First-principles data

We ran PBEsol on Cu2MgSn in Fm-3m and found that its ΔHf is -0.06 eV per atom.
We ran HSE06 on AgAlS4Zn2 in I-42m and found that its calculated energy gap is 3.09 eV.
When Si in Ia-3 (-0.5% biaxial strain parallel to (111)) is calculated with PBEsol, the cell volume per atom is 17.8 Å3/atom. Experimentally, unstrained Si (Ia-3) has a volume of 18.26 Å³/atom (diffraction).
When CuPdZn4 in C2/m is calculated with vdW-DF-cx, the electronic DOS in a window of about ±0.2 eV centered on the Fermi energy is 0.276 states/eV per atom.
When Ga3TiZn3 in R-3m is calculated with r2SCAN, the electronic DOS in a window of about ±0.2 eV centered on the Fermi energy is 0.294 states/eV per atom.
When K2SrSnS4 in I-42m is calculated with r2SCAN, the static dielectric constant κ is 9.2.
When Ga4Sb2SnTe in I-42m is calculated with LMBJ, the CBM effective mass is 0.04 m0.
We ran r2SCAN on BaSrB2O5 in P1 (remark: doubtful) and found that its hole conductivity effective mass (directional harmonic mean) is 3.854 m0.
When CdMgSSe in Cm is calculated with r2SCAN (remark: without LO-TO splitting), the highest optical phonon frequency at Γ is 324 cm⁻¹.
When B4N2PAs in Pmm2 is calculated with r2SCAN, the density is 4.031 g/cm³, the average nearest-neighbor distance is 1.758 Å, the unit-cell parameter a is 2.946 Å, the b-axis lattice constant is 5.891 Å, the cell parameter along the c axis is 4.205 Å and the average first-shell bond length around the B site is 1.797 Å.
We ran RPA@r2SCAN on H4Li2Mg in I4/mmm and found that its ΔHf is -0.26 eV per atom.
When KMg4Sb3 in P4/mmm is calculated with LC-ωPBE, the cell volume per atom is 30.0 Å3/atom.
When Sn2GeSi in Cm is calculated with PBEsol, the unit-cell parameter a is 5.996 Å, the b-axis lattice constant is 5.503 Å, the cell parameter along the c axis is 5.992 Å, the density is 6.402 g/cm³, the average nearest-neighbor distance is 2.642 Å and the lattice angle β of the conventional cell is 117.5 degrees.
We ran PBEsol on La5Mg4Y3 in I4/mmm and found that its cell volume per atom is 29.9 Å3/atom.
We ran mBJ on AgIn2PSe2 in I-4m2 and found that its hole conductivity effective mass (directional harmonic mean) is 0.375 m0.
We ran PET-OMat-S+D3(BJ) (machine-learned potential) on Al2As3In2P in R3m and found that its lowest optical-branch frequency at the BZ center (negative for an imaginary mode) is 38.84 cm⁻¹.
When AsI6Li2Tl in R-3 (ε = +2% along [0001], all other strain components zero) is calculated with r2SCAN, the average nearest-neighbor distance is 2.969 Å, the shortest As nearest-neighbour distance is 2.888 Å and the distance from As to its farthest first-shell neighbor is 2.888 Å.
We ran SevenNet-l3i5 (machine-learned potential) on CSiTi2 in P4/mmm (-0.5% [100] uniaxial strain) and found that its ΔE vs. the undeformed cell is 0.139 meV/atom and its uniaxial normal stress (compression negative) is -0.651 GPa.
We ran HSE06 on B4TiZr in P6/mmm and found that its electronic DOS in a window of about ±0.2 eV centered on the Fermi energy is 0.105 states/eV per atom.
When AgSnZn in F-43m is calculated with rev-vdW-DF2, the electronic DOS in a window of about ±0.2 eV centered on the Fermi energy is 0.353 states/eV per atom and the average electron speed at the Fermi level is 11.53 10⁵ m/s.
When SSeSn in P2_1/m is calculated with rVV10, the lowest optical-branch frequency at the BZ center (negative for an imaginary mode) is 60.79 cm⁻¹.
We ran MACE-MPA-0 (machine-learned potential) on Al2Se3TeTl2 in P3m1 and found that its elastic constant C44 is 16.84 GPa, its VRH Poisson's ratio is 0.294, its longitudinal wave velocity of the polycrystalline aggregate is 3.027 km/s, its transverse wave speed cT in a polycrystalline solid is 1.635 km/s and its Debye characteristic temperature from elastic data is 183.6 K.
When SbTaTi in I4/mmm is calculated with r2SCAN, the ΔHf is -0.39 eV per atom.
When BiSSbSe2 in P3m1 (lattice fixed to that of InSbSSe2) is calculated with r2SCAN+D3(BJ), the average nearest-neighbor distance is 2.793 Å and the mean distance d_avg of the 6 nearest atoms from the Bi site is 2.861 Å.